Computed values

Compound, Space group, Method, Cell volume per atom [Å3/atom], measured
AsO₂, C2/c, r²SCAN+rVV10, 10.3, AsO2 (Pnma): volume 13.63 Å³/atom (diffraction)